First-principles data

[r2SCAN] sodium orthoniobate (Pmn2₁): volume = 16 Å³ per atom; vs observed: Na3NbO4 (C2/m): volume 12.16 Å³/atom (20 K, diffraction)
[r2SCAN+rVV10] InTa₂S₄ (R3̄m): volume = 20 Å³ per atom